Task: estimate the r2SCAN result for Eu$_{2}$Cu$_{2}$In in Immm (remark: without LO-TO splitting).
Answer: maximum zone-center phonon frequency (no LO-TO splitting) 154 cm-1

Task: estimate the HSE06 result for antifluorite Li2Te in Fm-3m (-1.5% biaxial strain in the (001) plane, other dimensions held) (remark: without LO-TO splitting).
Answer: maximum zone-center phonon frequency (no LO-TO splitting) 317 cm-1

Task: estimate the HSE06 result for MgY$_{3}$O in Pmmm (remark: without LO-TO splitting).
Answer: maximum zone-center phonon frequency (no LO-TO splitting) 344 cm-1

Task: estimate the HSE06+D3 result for elemental fluorine in P6$_{3}$/m (under an applied pressure of 1 GPa) (remark: without LO-TO splitting).
Answer: maximum zone-center phonon frequency (no LO-TO splitting) 1102 cm-1

Q: What does PBEsol give for In2SMoO8 in Cmmm (remark: without LO-TO splitting)?
A: The maximum zone-center phonon frequency (no LO-TO splitting) is 810 cm-1.

Task: estimate the PBEsol result for AgGaGeSe$_{4}$ in I-4 (using the AgGaSiSe$_{4}$ cell parameters) (remark: without LO-TO splitting).
Answer: maximum zone-center phonon frequency (no LO-TO splitting) 279 cm-1

Task: estimate the HSE06 result for Tl$_{2}$H$_{2}$I$_{3}$Br in Fmm2 ((001) biaxial strain, ε$_{∥}$ = +1%, ε$_{⊥}$ = 0) (remark: without LO-TO splitting).
Answer: maximum zone-center phonon frequency (no LO-TO splitting) 1591 cm-1

Task: estimate the PBEsol result for cubic boron monoarsenide (-2% uniaxial strain parallel to [001]) (remark: without LO-TO splitting).
Answer: maximum zone-center phonon frequency (no LO-TO splitting) 701 cm-1
As measured, unstrained BAs (zinc blende, F-43m) has a highest zone-centre phonon of 697.7 cm⁻¹ (single crystal, Raman spectroscopy).